According to HSE06, KEuSiS4 [P2_1, monoclinic] (on the r2SCAN structure) has a calculated energy band gap of 1.01 eV. Experiment gives KEuSiS4 (P21) a band gap of 1.72 eV.
At the r²SCAN with independent particles and HSE06's gap, at long wavelengths level, powellite (CaMoO4) (on the r2SCAN structure) shows a real part of the refractive index of 2.06 and an optical birefringence of 0.0613. Experimentally, CaMoO4 (I41/a) has a refractive index of 1.974 (powellite, tetragonal, at 589 nm) and a size of the birefringence of 0.011 (powellite, at 589 nm).
According to PBE+D3, RbCuZrS3 [Cmcm, orthorhombic] has a calculated smallest direct band-gap energy Eg,dir of 0.58 eV. In the lab, it shows a band gap of 1.44 eV (diffuse reflectance).
At the OFR2 level, trigonal Te shows a cell length a of 4.396 Å and a c-axis lattice parameter of 5.926 Å. Experiment gives it a = 4.45 Å (hex).
At the rVV10 level, fcc Ir [Fm-3m, cubic] shows an aggregate shear modulus of 204 GPa, an E (polycrystalline average) of 505 GPa, an isotropic Poisson's ratio of 0.238, a C11 of 538 GPa, a C12 of 213 GPa and a C13 of 213 GPa. When it is measured, the shear modulus is 209 GPa (fcc), the Young's modulus is 524 GPa (bulk value), the Poisson's ratio is 0.26, the C11 is 580 GPa (fcc, 298 K) and the C12 is 242 GPa (fcc, 298 K).
According to SCAN, Na2Ga2GeS6 [Fdd2, orthorhombic] has a volume of 23.5 Å³ per atom. Experimentally, it has a volume of 23.31 Å³/atom (293 K, diffraction).
At the r2SCAN level, LaTe3 [Cmcm, orthorhombic] shows a volume of 33.4 Å³ per atom.
At the r²SCANh level, cubic La2O3 shows an E_form of -3.71 eV/atom. When La2O3 (A-type, P-3m1) is measured, the formation enthalpy is -1793.7 kJ/mol, or -3.7181 eV/atom (298 K).
According to vdW-DF3-opt2, orthorhombic YF3 [Pnma] has a volume of 12.0 Å³ per atom. Experimentally, it has a volume of 11.95 Å³/atom (diffraction).
At the r2SCAN level, chalcopyrite ZnSnP2 [I-42d] shows a C66 of 56.6 GPa.
According to r²SCAN-L, rock-salt CaSe [Fm-3m] has an E_form of -2.23 eV/atom. Experiment gives it a formation enthalpy of -368.2 kJ/mol (single crystal, 298 K).
According to PBEsol, rock salt LiBr (remark: of the electrons alone, at long wavelengths) has a real part of the refractive index of 1.89 and an optical birefringence of 0.000. Experiment gives it a refractive index of 1.784 (at 589.3 nm).
According to PBEsol, HoIr2 [Fd-3m, cubic] has a volume of 17.4 Å³ per atom. Experiment gives it a volume of 17.51 Å³/atom (diffraction).
According to r²SCAN+U, delafossite CuFeO2 [R-3m] (remark: the highest polar mode's) has a long-wavelength transverse optical (TO) phonon frequency of 624 cm^-1.
At the AM05 level, Ta4AlC3 MAX phase shows an aggregate shear modulus of 161 GPa, an E (polycrystalline average) of 399 GPa, an isotropic Poisson's ratio of 0.236, a C11 of 471 GPa, a C12 of 161 GPa and a C13 of 154 GPa. As measured, it has a shear modulus of 132 GPa, a Young's modulus of 324 GPa (β, 413 MAX phase) and a Poisson's ratio of 0.23 (β).
At the RPBE level, trippkeite CuAs2O4 (remark: it relaxed far from the starting structure; in its own antiferromagnetic order) shows a net spin moment of 0.00 μB/atom. Measurements on it find a saturation moment per atom of 0.15 μB (tetragonal trippkeite (schafarzikite type), 1.85 K, SQUID magnetization).
At the r²SCAN+rVV10, corrected for spin-orbit coupling level, PbBiO2Cl [Cmcm, orthorhombic] shows an E_form of -1.35 eV/atom.
At the r²SCAN0 level, chalcopyrite AgGaSe2 shows a calculated energy band gap of 2.41 eV. As measured, it has a band gap of 1.7 eV (optical absorption edge).
According to HSE06, Cs2AgBiBr6 double perovskite has an E_form of -1.25 eV/atom.
At the HSE06 level, Yb2CdS4 [Fd-3m] shows a calculated smallest direct band-gap energy Eg,dir of 2.14 eV. Experiment gives it a band gap of 2.4 eV (powder, 300 K, optical).
According to BLYP, triclinic CuWO4 [P-1] (remark: in its own antiferromagnetic order) has a net spin moment of 0.00 μB/atom.
According to PBE+D3, cubic CsSnCl3 [Pm-3m, cubic] has a calculated smallest direct band-gap energy Eg,dir of 0.81 eV. Measurements on it find an optical gap of 2.83 eV (at room temperature, by diffuse reflectance, on a powder).
According to r²SCAN+D4, B2 LuIr has a spin magnetic moment μS on the iridium atom of 0.00 μ_B.
At the AM05 level, zinc blende InAs shows a C33 of 77.3 GPa, a C44 of 36.2 GPa and a C66 of 36.2 GPa. As measured, it has a C44 of 39.6 GPa (single crystal, 300 K).
At the rev-vdW-DF2 level, tetragonal WB shows an E_form of -0.36 eV/atom. In the lab, it shows a formation enthalpy of -17 kcal/mol (298 K).
At the rVV10 level, empressite (AgTe) (remark: it relaxed far from the starting structure) shows a volume of 27.7 Å³ per atom. As measured, it has a volume of 25.74 Å³/atom (diffraction).
At the RPBE level, rock salt EuTe (remark: the same as its TO mode, since it is a metal in this method) shows an ωLO(Γ) of 97.7 cm^-1. Experiment gives EuTe (phase not stated) a zone-centre LO phonon of 145 cm⁻¹ (1.8 K, resonant Raman scattering).
At the PBEsol level, Rb5Li6B11O22 [C2, monoclinic] shows a volume of 12.4 Å³ per atom. In experiments on it, the volume is 12.34 Å³/atom (153 K, diffraction).
At the r²SCANh level, Ni3S2 [R32, rhombohedral] shows an E_form of -0.43 eV/atom. When it is measured, the formation enthalpy is -210 kJ/mol.
According to optB86b-vdW, ilmenite-type CoTiO3 has a spin magnetic moment μS on the cobalt atom of 2.41 μ_B. When CoTiO3 (R-3) is measured, the ordered moment is 3.08 μB (ilmenite, for Co, 1.5 K, neutron powder diffraction).
At the rev-vdW-DF2 level, Magnéli phase V4O7 shows an E_form of -2.51 eV/atom. In experiments on V4O7 (P-1), the formation enthalpy is -631 kcal/mol (298 K).
According to B3LYP, MnSiO3 [P21/c] has a volume of 12.2 Å³ per atom. Experiment gives it a volume of 11.39 Å³/atom (diffraction).